Experiment gives unstrained PbSnO3 (Fd-3m) a band gap of 2.8 eV (powder, UV-vis diffuse reflectance).
Q: What does DFT-PBEsol give for cubic perovskite PbSnO3 (space group Pm-3m) (-2% uniaxial strain along [001])?
A: The theoretical lowest direct bandgap is 2.567 eV.

Q: What does PBE0@PBE give for Zn3SiO5 (space group P4/nmm) (-1% biaxial strain in the (001) plane)?
A: The theoretical lowest direct bandgap is 4.253 eV.

When unstrained SrTiO3 (perovskite, Pm-3m) is measured, the smallest direct gap is 3.75 eV (ellipsometry).
Q: What does DFT-r2SCAN give for tausonite (strontium titanate) (+2.4% uniaxial strain along [111])?
A: The theoretical lowest direct bandgap is 2.498 eV.

Task: estimate the B3LYP result for In3PSb2 (space group I-4m2) (+0.5% biaxial strain in the (001) plane).
Answer: theoretical lowest direct bandgap 0.326 eV